Crystal & Symmetry & System & Theory & Remark & Result & experiment \\
\hline
SrRa$_{3}$O$_{4}$ & Cmmm, orthorhombic & - & PBEsol & - & lowest ω$_{opt}$(Γ) (< 0 if imaginary) -96.18 cm-1; average electronic part of the relative permittivity 4.318; static refractive index n(0) averaged over directions 2.078 & - \\
Hf4AgCu & P4/mmm & - & r2SCAN & without LO-TO splitting & top zone-centre optical mode 160 cm-1 & - \\
α-germanium monotelluride & R3m, rhombohedral & +0.5% strain applied along the [1$\bar{1}$00] axis & PBEsol & - & lowest ω$_{opt}$(Γ) (< 0 if imaginary) 69.96 cm-1 & - \\
Ga$_{2}$Ti$_{4}$VTa & I4/mmm, tetragonal & - & r2SCAN & - & average volume per atom 16.0 Å³ per atom & - \\
PtRh$_{3}$B$_{4}$ & C222, orthorhombic & - & PET-OMat-S (machine-learned potential) & - & maximum phonon frequency at Γ (simulation cell) 762.8 cm-1 & - \\
CuPS$_{3}$ & P4$_{2}$/mnm, tetragonal & ε = +3.6% along [001], all other strain components zero & DD-r²SCANH & - & calculated lowest direct bandgap 2.556 eV & unstrained CuPS3 (P42/mnm): band gap = 2.2 eV (298 K, UV-vis diffuse reflectance) \\
NiZrP & P6$_{3}$/mmc, hexagonal & - & LDA & - & average volume per atom 14.1 Å³ per atom & - \\
Ga$_{3}$BP$_{4}$ & P$\bar{4}$m2, tetragonal & - & HSE06 & - & lowest ω$_{opt}$(Γ) (< 0 if imaginary) 94.14 cm-1 & - \\
ordered Cd$_{0.8}$Mg$_{0.2}$Se & R$\bar{3}$m, rhombohedral & - & PBEsol & - & electronic DOS in a window of about ±0.2 eV centered on the Fermi energy 0.203 states/eV per atom; G$_{H}$ 33.44 GPa; Hill-averaged Young's modulus 86.52 GPa; elastic stiffness constant C$_{11}$ 113.1 GPa; elastic stiffness constant C$_{12}$ 46.34 GPa; elastic stiffness constant C$_{13}$ 50.13 GPa & - \\
Mg$_{2}$Ge$_{2}$P$_{3}$Sb & C2, monoclinic & - & MS1 & - & calculated lowest direct bandgap 1.450 eV & - \\
BaPtH4 & Immm, no. 71 & - & PBEsol & - & calculated E$_{gap}$ 1.71 eV & - \\
Pb2LaNbO6 & I4/m & - & vdW-DF & doubtful: it includes the strain energy of another functional's geometry & formation energy from the elements -2.41 eV per atom & - \\
In$_{2}$GeTe & I$\bar{4}$2d, tetragonal & (001) biaxial strain, ε = +0.8% & PBEsol & without LO-TO splitting & top zone-centre optical mode 235 cm-1 & - \\
Ga$_{3}$InS$_{2}$Te$_{4}$ & P1, triclinic & - & PBEsol & - & orientationally averaged effective hole mass (harmonic average) 0.352 m₀; G$_{H}$ 16.16 GPa; Hill-averaged Young's modulus 39.92 GPa; maximum phonon frequency at Γ (simulation cell) 362.1 cm-1; mixing energy relative to Ga$_{2}$STe$_{2}$ and In$_{2}$STe$_{2}$ in the Cc structure 2.226 meV per atom; Voigt-Reuss-Hill Poisson ratio ν$_{VRH}$ 0.235 & - \\
germanium diselenide (GeSe$_{2}$) & I$\bar{4}$2d, tetragonal & under biaxial strain of +3% in the (110) plane, other dimensions fixed & r²SCAN+D3(BJ)-ATM & - & calculated lowest direct bandgap 2.190 eV & unstrained GeSe2 (P21/c): band gap = 2.74 eV (at an unstated temperature) \\
PdZn & C2/m & - & PET-MAD-S 1.6 (machine-learned potential) & - & average volume per atom 14.1 Å³ per atom & PdZn (P4/mmm): volume = 14.06 Å³/atom (diffraction) \\
HgZnCd$_{2}$Be$_{2}$S$_{6}$ & Cm, monoclinic & - & PBEsol & doubtful & ε(0) 10.8 & - \\
In$_{5}$N$_{2}$P$_{2}$Sb & R3m, rhombohedral & - & optB88-vdW & - & average volume per atom 24.0 Å³ per atom & - \\
BaCaSb & P4/nmm & - & PBEsol & - & elastic stiffness constant C$_{44}$ 1.37 GPa; Drude plasma energy ħω_p averaged over directions 2.316 eV; ab-plane unscreened plasma frequency 1.756 eV; free-carrier plasma energy in the c direction 3.150 eV; direction-averaged ρλ 19.05 10⁻¹⁶ Ω m²; basal-plane resistivity scaling figure of merit (ρ$_{0λ}$) 29.87 10⁻¹⁶ Ω m² & - \\
LuNaO$_{2}$ & P6$_{3}$/mmc, hexagonal & 6 GPa & r2SCAN & - & calculated E$_{gap}$ 4.42 eV & - \\
pyrite-type platinum diarsenide & - & - & PBEsol & - & G$_{H}$ 91.45 GPa; Hill-averaged Young's modulus 229.5 GPa; elastic stiffness constant C$_{11}$ 325.0 GPa; elastic stiffness constant C$_{12}$ 71.58 GPa; elastic stiffness constant C$_{44}$ 73.35 GPa; Voigt-Reuss-Hill Poisson ratio ν$_{VRH}$ 0.255 & - \\
Sb$_{2}$N$_{4}$SeS$_{3}$ & Cm, monoclinic & - & rVV10 & - & average volume per atom 23.9 Å³ per atom & - \\
Nb$_{3}$Ta$_{3}$As$_{3}$Sb$_{2}$P & C2, monoclinic & 4 GPa & PBEsol & - & average volume per atom 17.6 Å³ per atom & - \\
AgAlO2 & Pna21 & +3% uniaxial strain along [001] & mBEEF & - & average volume per atom 13.1 Å³ per atom & unstrained AgAlO2 (Pna21): volume = 12.73 Å³/atom (diffraction) \\
Al$_{4}$N$_{3}$As & Pmm2, orthorhombic & - & HSE06 & - & calculated E$_{gap}$ 0.00 eV & - \\
AgLaO & P4/nmm, tetragonal & - & vdW-DF & - & formation energy from the elements -2.15 eV per atom & - \\
2H-cuprous aluminate & - & -1.5% strain applied along the [1$\bar{1}$00] axis & PET-OMAD-S (machine-learned potential) & - & direction-averaged lattice contribution to the thermal conductivity at room temperature 49.51 W/(m·K); κ$_{L}$ (⊥ c, 300 K) 50.19 W/(m·K); lattice thermal conductivity parallel to c (300 K) 48.14 W/(m·K); average κ$_{L}$ at room temperature (isotopically pure) 50.10 W/(m·K) & unstrained CuAlO2 (delafossite, R-3m): thermal conductivity = 3.5 W/(m K) (298 K, bulk material), thermal conductivity = 3.5 W/(m K) (298 K) \\
SrMg2P2O8 & P-3 & - & HSE06 & - & calculated lowest direct bandgap 6.710 eV & - \\
ordered Ge$_{0.5}$Si$_{0.5}$C & R3m, rhombohedral & -0.5% strain applied along the [0001] axis & HSE06 & - & calculated lowest direct bandgap 2.968 eV & - \\
montroydite (HgO) & Pnma & +2% biaxial strain in the (001) plane & PET-OMAD-S+D3(BJ) (machine-learned potential) & without LO-TO splitting & top zone-centre optical mode 584 cm-1 & - \\
ScYCa$_{4}$Se$_{6}$ & C2/m, monoclinic & - & MACE-MPA-0 (machine-learned potential) & - & average volume per atom 24.8 Å³ per atom & - \\
SnInAg$_{10}$ & C2/m, monoclinic & - & PBEsol & - & lowest ω$_{opt}$(Γ) (< 0 if imaginary) 55.78 cm-1 & - \\